At the DFT (PBEsol) level, cubic double perovskite barium magnesium tungstate shows a bulk elastic modulus of 136 GPa. Experiment gives it a bulk modulus of 137 GPa (powder, high-pressure equation of state).

At the hybrid DFT (HSE06) level, Nb4Zn3 (P6/mmm) shows a bulk elastic modulus of 166 GPa.